Calculations on high quartz (O2Si) (+3% biaxial strain in (0001), no Poisson relaxation) with HSE06@PBE yield a calculated band-gap energy of 7.05 eV. Experimentally, O2Si (P3221) has an optical gap of 8.5 eV (the onset of absorption, not the exciton's peak, at 80 K, by optical absorption, on a single crystal).
Calculations on S4Se3Zn7 in R3m (ordered R3m structure with 14% unlike-atom pairs) with PBEsol+U (remark: doubtful: it includes the strain energy of another functional's geometry) yield a total energy with respect to the R3m configuration with 29% unlike-atom pairs of -0.209 meV per atom.
With PBE+U, we obtain for GaLi2Ni3O6 in C2 an atomic volume of 9.1 Å³ per atom.
Calculations on Ge5Sn7 in Pmm2 with GFN1-xTB (tight binding) yield an atomic volume of 29.2 Å³ per atom.
Calculations on PbSSeSn in Pm (-2.25% strain along [010], no Poisson relaxation) with rev-vdW-DF2 (remark: doubtful: the k-points may have missed a band edge, or a crossing of bands) yield a hole conductivity effective mass (directional harmonic mean) of 0.409 mₑ.
With DFT (PBE), we obtain for AlCo6Mo in P-6m2 a near-Fermi-level density of states (DOS, window half-width ≈ 0.2 eV) of 1.145 states/eV per atom, a spin polarization near the Fermi level of -60.76 % and a maximum site-projected spin moment of 1.023 μ_B.
Calculations on MoTi in R-3m (1.5 GPa) with revTPSS yield a calculated band-gap energy of 0.00 eV.
Calculations on CuN4Sc2Si in P-6m2 with DFT-LDA (remark: doubtful: it includes the strain energy of another functional's geometry) yield an E_form of -1.06 eV atom⁻¹.
Calculations on N3NbTa2 in P-6 (-1% biaxial strain parallel to (10-10)) with DFT (PBEsol) (remark: doubtful: the average over energy may be far from the value at the Fermi level itself, and can even change the other way) yield a near-Fermi-level density of states (DOS, window half-width ≈ 0.2 eV) of 0.104 states/eV per atom.
Calculations on CGe2Si3 in Imm2 (under uniaxial strain of -2% in the [010] direction) with DFT (PBE) yield a longest Ge bond length in the first coordination shell of 2.399 Å and a mean strain normal to the load axis of 0.414 %.
With PET-OMat-S (machine-learned potential), we obtain for AlGaN2 in P3m1 an E_form of -0.98 eV atom⁻¹.
Calculations on tetragonal BaTiO3 in P4mm (+0.5% uniaxial strain along [001]) with MACE-MPA-0 (machine-learned potential) yield an atomic volume of 13.5 Å³ per atom. As measured, unstrained BaTiO3 (P4mm) has a volume of 12.85 Å³/atom (diffraction).
Calculations on BF2NaO3Zn2 in R32 (5 GPa) with r2SCAN meta-GGA yield an atomic volume of 11.3 Å³ per atom.
With DFT (PBE), we obtain for KBBF (BBe2F2KO3) (remark: without LO-TO splitting) an ω_max(Γ) of 1273 cm-1.
With PET-OMat-S (machine-learned potential), we obtain for C4Ge4Nb3Si5 in Pm (remark: without LO-TO splitting) an ω_max(Γ) of 878 cm-1.
Calculations on AsIn (under uniaxial strain of +1.5% in the [111] direction) with r2SCAN+D4 yield a strain energy E_s of 1.834 meV per atom and a σ (uniaxial, tension positive) of 1.418 GPa.
With PET-OMat-S (machine-learned potential), we obtain for C2MoW in P6_3/mmc (+0.75% biaxial strain parallel to (0001)) a strain energy E_s of 2.584 meV per atom and a mean in-plane normal stress in the tension-positive convention of 5.165 GPa.
Calculations on AlAsGaSb in R3m (+2% biaxial strain in (10-10), no Poisson relaxation) with DFT (PBE) (remark: without LO-TO splitting) yield an ω_max(Γ) of 302 cm-1.
Calculations on Al7CoTa4 in Imm2 with DFT-LDA yield a net magnetization of 0.03 μ_B/atom.
Calculations on AgInSn2 in P-6m2 (under uniaxial strain of -3% in the [11-20] direction) with r2SCAN meta-GGA yield a near-Fermi-level density of states (DOS, window half-width ≈ 0.2 eV) of 0.434 states/eV per atom, a strain energy E_s of 1.283 meV per atom and a σ (uniaxial, tension positive) of -0.401 GPa.
Calculations on ClCs in Pm-3m (-4.5% biaxial strain parallel to (110)) with AM05 (remark: without LO-TO splitting) yield an ω_max(Γ) of 128 cm-1. Measurements on ClCs (Pm-3m) find a highest zone-centre phonon of 101 cm⁻¹ (film, far-infrared transmission).
With TPSS, we obtain for O10Ta3V in Pm (remark: doubtful) a hole conductivity effective mass (directional harmonic mean) of 2.432 mₑ.
With optB88-vdW, we obtain for TaHf3N4 in R-3m (at 1.5 GPa) a calculated band-gap energy of 0.00 eV.
With DFT (PBE), we obtain for MgO2Zn in Pmn2_1 (under uniaxial strain of -3% in the [010] direction) an atomic volume of 12.2 Å³ per atom.
Calculations on BaHf2O6Sr in Fm-3m with DFT (PBEsol) (remark: doubtful) yield a hole conductivity effective mass (directional harmonic mean) of 1.205 mₑ.
With r2SCAN+rVV10, we obtain for GeO4Sn in P321 (0.5 GPa) a calculated minimum vertical band gap of 2.854 eV.
Calculations on Pb2Pt in I4/mcm with DFT (PBE) yield an incompressibility of 74 GPa.
With DFT (PBEsol), we obtain for hexagonal-diamond Ge in P63/mmc (+1.2% shear strain between [11-20] and [0001]) a lowest zone-center optical phonon frequency (negative if imaginary) of 48.69 cm-1.
Calculations on BiLiO3 in R-3c with r2SCAN meta-GGA (remark: doubtful) yield a hole conductivity effective mass (directional harmonic mean) of 2.549 mₑ.
Calculations on SnC in Imm2 with rev-vdW-DF2 yield a crystallographic density D_x of 6.075 g/cm³, a mean nearest-neighbor separation of 2.023 Å, an a-axis lattice constant of 2.867 Å, a cell length b of 3.502 Å, a cell length c of 21.35 Å and a mean distance between the Sn site and its first-shell neighbors of 2.262 Å.
Calculations on TaNbO5 in Pmn21 with SevenNet-l3i5 (machine-learned potential) yield an E_form of -2.69 eV atom⁻¹.
With DFT (PBEsol), we obtain for Bi2Sb in C2/m (under uniaxial strain of +2% in the [001] direction) (remark: doubtful) a near-Fermi-level density of states (DOS, window half-width ≈ 0.2 eV) of 0.112 states/eV per atom.